Simulation summary

Tl2SeO4 (Pnma) by r2SCANh -> volume 19.0 Å³/atom; vs experimental value: volume = 18.84 Å³/atom (291 K, diffraction)
AlInP2 (I-42d) by r2SCAN+D4 -> volume 22.7 Å³/atom